Calculated properties

compound & symmetry & case & functional & remark & top zone-centre optical mode [cm-1] & experiment \\
\hline
4H hexagonal metallic silver & - & ε_biax = -1% in the (0001) plane & EAM (force field) & without LO-TO splitting & 171 & - \\
Ta4GaGeC2 & #187 & - & DFT (PBEsol) & without LO-TO splitting & 672 & - \\
LuCoH6 & R-3m & +2.25% biaxial strain in the (0001) plane & DFT (r2SCAN) & without LO-TO splitting & 2060 & - \\
BeHg3S4 & #121 & +1% biaxial (001) strain at constant perpendicular cell length & HISS & without LO-TO splitting & 480 & - \\
TlAlS2 & #119 & - & DFT (PBEsol) & without LO-TO splitting & 457 & - \\
Pb5Se4Te & R3m & - & DFT (PBEsol) & without LO-TO splitting & 164 & - \\
Ba3HfZrTiO9 & #156 & - & DFT (PBEsol) & without LO-TO splitting & 787 & - \\
Bi2SiO5 & Cmc21 & -1% uniaxial strain along [100] & DFT (r2SCAN) & without LO-TO splitting & 1031 & - \\
Na2MgPbSe4 & I-4 & at 1 GPa & PET-OMAD-S (machine-learned potential) & doubtful: it relaxed to a cell whose proportions differ from the given one's by over 8%; without LO-TO splitting & 315 & - \\
Hf2SiO & #194 & - & DFT (r2SCAN) & without LO-TO splitting & 458 & - \\
MgCd4SSe4 & R3m & on the lattice of MgZn4SSe4 & DFT (r2SCAN) & without LO-TO splitting & 387 & - \\
KFe2IO6 & #146 & - & DFT (PBEsol) & without LO-TO splitting & 669 & - \\
Sr3Ca3PbS8 & #166 & - & SevenNet-0 (machine-learned potential) & without LO-TO splitting & 248 & - \\
dirubidium selenide & #43 & - & PET-OMat-S (machine-learned potential) & without LO-TO splitting & 108 & - \\
hafnium(IV) oxide & #205 & using the RuO2 cell parameters & hybrid DFT (HSE06) & without LO-TO splitting & 916 & unstrained HfO2 (P21/c): highest zone-centre phonon = 773 cm⁻¹ (Raman scattering) \\
TlMgAlCl6 & #149 & - & DFT (PBEsol) & without LO-TO splitting & 377 & - \\
Pb2ZnSeS2 & #15 & using the Pb2SnSeS2 cell parameters & MACE-MPA-0 (machine-learned potential) & without LO-TO splitting & 229 & - \\
PtNi2Al & #119 & - & DFT (PBEsol) & without LO-TO splitting & 322 & - \\
scandium orthovanadate & #13 & P = 12 GPa & DFT (PBEsol) & without LO-TO splitting & 884 & ScVO4 (I41/a) at ambient pressure: highest zone-centre phonon = 826.1 cm⁻¹ (powder, Raman) \\
downeyite (selenious anhydride) & - & ε_biax = -3% in the (001) plane & HSE06+D3(BJ) & without LO-TO splitting & 975 & - \\
NiAs-type MgTe & P63/mmc & - & DFT (r2SCAN) & without LO-TO splitting & 309 & - \\
AuYTe2 & R3m & on the lattice of AgYTe2 & rVV10 & without LO-TO splitting & 208 & - \\
CaMgSbCl & #166 & - & HSE06+D3 & without LO-TO splitting & 270 & - \\
MgCu2GeSe4 & #121 & +3% [001] uniaxial strain, lateral dimensions fixed & PET-OMat-S (machine-learned potential) & without LO-TO splitting & 276 & - \\
MgZr3Ir2NiAl2 & #38 & - & DFT (PBEsol) & without LO-TO splitting & 319 & - \\
YNbN2 & #194 & - & hybrid DFT (HSE06) & without LO-TO splitting & 695 & - \\
Nb2VMn3 & #123 & ε_biax = +3% in the (110) plane & DFT (r2SCAN) & without LO-TO splitting & 322 & - \\
InAl3AsSb3 & Cm & +2% biaxial strain in the (001) plane & DFT (PBEsol) & without LO-TO splitting & 329 & - \\
RbZn4P2As & #123 & - & DFT (PBEsol) & without LO-TO splitting & 311 & - \\
TaVCo2Sb2 & #115 & - & MACE-MPA-0 (machine-learned potential) & without LO-TO splitting & 227 & - \\
Pt2AuIn & #123 & - & DFT (r2SCAN) & without LO-TO splitting & 168 & - \\
HgTl2PbBr4 & #12 & ε_biax = -1.5% in the (010) plane & DFT (r2SCAN) & without LO-TO splitting & 129 & - \\